Benchmark for KYbSe2 (R-3m)

Volume: calculated: r2SCAN+rVV10 28.05 Å³/atom | lab: 27.68 Å³/atom (293 K, diffraction)